r2SCAN gives hexagonal close-packed Pd(101̄0) (19.2 Å thick film) a near-Fermi-level density of states (DOS, window half-width ≈ 0.2 eV) of 1.977 states/eV per atom.
PBE predicts that monoclinic CuInTe₂(010) in C2/m (4.1 Å thick film) has an ionization potential (IP) of 5.26 eV.
PBE predicts that monoclinic N₆Sc₅Y(100) in C2/m (4.9 Å thick film) has a surface formation energy of 2.95 J m-2.
revTPSS predicts that a 2D slab of trigonal H₂Mg₂O₃ in P3̄m1 (2 ML) has an ionization potential (IP) of 3.86 eV.
WC predicts that tetragonal CoRuSi₂(110) in P4/mmm (8.2 Å thick film) (remark: doubtful: it includes the strain energy of another functional's geometry) has a surface formation energy of 1.38 J m-2.
PBE predicts that rhombohedral ordered Sn₀.₅Ge₀.₅(0001) in R3̄m (14.3 Å film with H-terminated surfaces) has a calculated bandgap of 0.00 eV.
PBE gives cubic Ag₄Li₃Mg in Im3̄m a volume per atom of 16.8 Å³/atom.
PBE predicts that a neutral W vacancy in tetragonal WSi2 in I4/mmm (27-atom cell) has a mean outward displacement of first-shell atoms from the defect site of -0.029 Å and a maximum atomic displacement in the host lattice of 0.043 Å.
PBEsol gives GaAl2P2As in Imm2 a formation enthalpy of -0.48 eV/atom.
PBEsol predicts that a neutral Co antisite on the Ni site (Co_Ni) in tetragonal CoNiSi₄ in P4/mmm (relative to the pure elements, supercell of 24 atoms) has a formation enthalpy of -0.27 eV.
HSE06@PBE gives tetragonal ordered Hf₀.₅Zr₀.₅O₂(100) in I4̄m2 (4.0 Å thick film) a calculated bandgap of 6.27 eV.
r2SCAN+rVV10 predicts that the (010) surface of HfTaNbC3 in Imm2 (9.0 Å film) has a vacuum work function of 3.47 eV.
PBEsol predicts that orthorhombic CoCuPt₂ in Pmmm has a formation enthalpy of -0.09 eV/atom.
vdW-DF-C09 gives a 2D slab of monoclinic ordered Sb₂S₁.₅Te₁.₅ in Cm (2 ML) a calculated lowest direct band-gap energy E_dir of 0.382 eV.
PBEsol predicts that monoclinic AlN₆Sc₃Y₂ in C2 has a hole conductivity effective mass (directional harmonic mean) of 0.681 mₑ.
LDA gives a neutral Al-site vacancy (V_Al) (site 2 of 3) in rhombohedral Al₅N₆Sc in R3 (24-atom simulation cell) a total spin moment per cell of 3 μB and a maximum atom-resolved spin moment of 0.810 μB.
PET-OMAD-S (machine-learned potential) gives AlSb in F-43m a volume per atom of 29.1 Å³/atom. Measurements on AlSb (F-43m) find a volume of 28.86 Å³/atom (diffraction).
optB88-vdW gives tetragonal O₂Zr(100) (3.6 Å thick film) an E_vac − E_CBM of 3.11 eV. As measured, O2Zr (phase not stated) has an electron affinity of 2.5 eV.
PBEsol predicts that Bi replacing Sn (Bi_Sn) (site 1 of 2) in orthorhombic Ag₃Li₃Sn₂ in Pmm2 (substituted fraction x = 1/8) has a near-Fermi-level density of states (DOS, window half-width ≈ 0.4 eV) of 0.268 states/eV per atom.
PBE+D3(BJ) predicts that a 2D slab of hexagonal InS in P6₃/mmc (1 ML) has a formation enthalpy of -0.53 eV/atom.
PBEsol predicts that N replacing S (N_S) in orthorhombic LaOS in Cmce (x_N = 12.5%) has an a-axis length of 13.12 Å, a lattice constant b of 5.827 Å, a lattice parameter c of 5.829 Å, an average distance from the dopant site to its nearest neighbor of 1.663 Å and a lattice volume change on a per-atom basis of -1.821 %.
LDA gives a sheet of α-GeSe in Pnma (3 layers) an ionization potential (IP) of 4.75 eV. When GeSe (orthorhombic (GeS-type, Pnma)) is measured, the ionisation energy is 5.47 eV (photoemission).
PBE predicts that orthorhombic perovskite O₃RuSr(001) (5.6 Å thick film) (remark: doubtful: differences from other cells or methods may come from unequal k-meshes, smearings or other settings) has a maximum atom-resolved spin moment of 0.931 μB.
HSE06 predicts that neutral H at an interstitial site (Hᵢ) in tetragonal GeHfO₈TiZr in I4̄ (24-atom simulation cell) has a calculated largest energy gap near the Fermi level of 3.598 eV, a calculated energy of the lowest unoccupied state relative to the highest occupied state of 0.240 eV, a total spin moment per cell of 0.999 μB and a maximum atom-resolved spin moment of 0.823 μB.